Formula & Symmetry & Case & Functional & Result & measured \\
\hline
tetragonal W2B (ditungsten boride) & I41/amd & - & DFT-r2SCAN & magnetic moment per atom 0.00 Bohr magnetons per atom & - \\
ScZrN & P63mc & - & DFT-r2SCAN & atomic volume 15.6 Å^3/atom & - \\
trigonal Al3C & P3 & - & DFT-r2SCAN & magnetic moment per atom 0.00 Bohr magnetons per atom & - \\
hexagonal CoNb3S6 & P6322 & - & r2SCAN+rVV10 & magnetic moment per atom 0.00 Bohr magnetons per atom & - \\
monoclinic Ga2NbO5 & Cc & - & DFT-HSE06 & calculated energy gap 3.62 eV & - \\
cubic LiHfPtAl & F-43m & (310) surface plane & DFT-r2SCAN & γ_surf 1.40 J m⁻² & - \\
rhombohedral TiMo6Se8 & R-3 & - & DFT-r2SCAN & largest atom-resolved magnetic moment 1.36 Bohr magnetons; magnetisation μ0M 0.00 T; magnitude of the spin polarization at the Fermi level 0.00 %; E(lowest non-FM order) − E(FM) -23 meV per magnetic atom & - \\
CsCl-type CoSi & Pm-3m & - & r2SCAN+rVV10 & formation enthalpy -0.35 eV per atom & CoSi (P213): formation enthalpy -94.59 kJ/mol (298 K, Knudsen effusion mass spectrometry) \\
orthorhombic RbAgFeF6 & Cccm & - & r2SCAN+U & calculated energy gap 0.90 eV & - \\
ZnSc2S4 thiospinel & - & - & DFT-r2SCAN & mass density 3.26 g/cc; signed distance to the hull of all other phases (positive above) 3 meV/atom; cohesive energy 4.90 eV per atom & - \\
orthorhombic Bi2CuAlS5 & Pnma & - & r2SCAN+rVV10 & mass density 5.65 g/cc; signed distance to the hull of all other phases (positive above) 25 meV/atom; cohesive energy 3.81 eV per atom & - \\
triclinic Ta2O5(CO2) & P-1 & - & r2SCAN+rVV10 & mass density 5.69 g/cc; signed distance to the hull of all other phases (positive above) 39 meV/atom; cohesive energy 7.00 eV per atom & - \\
monoclinic C14H8N2Se & P21 & - & r2SCAN+D4 & magnetic moment per atom 0.00 Bohr magnetons per atom & - \\
trigonal SrMgZnP2 & P3m1 & - & LAK & formation enthalpy -0.99 eV per atom & - \\
In3WN5 & P-1 & - & DFT-r2SCAN & magnetic moment per atom 0.00 Bohr magnetons per atom & - \\
monoclinic Ti2TaC & P21/m & - & DFT-r2SCAN & formation enthalpy -0.48 eV per atom & - \\